| Formula | Symmetry | Functional | Result | observed |
|---|---|---|---|---|
| TbB4 | P4/mbm | DFT (r2SCAN) | cell length a 7.110 angstrom; c 4.025 angstrom | a = 7.118, c = 4.029 Å (tetragonal) |
| β-gallium(II) sulfide | #194 | optB86b-vdW | bulk modulus 34 GPa | bulk modulus 37 GPa |
| delta-erbium(III) sulfide | #11 | revTPSS | volume 23.0 Å3/atom | volume 22.95 Å³/atom (diffraction) |
| wolframite-type magnesium molybdate | - | r²SCAN0 | ε(0) 13.8 | MgMoO4 (C2/m): static permittivity 7.07 (ceramic, at microwave frequency) |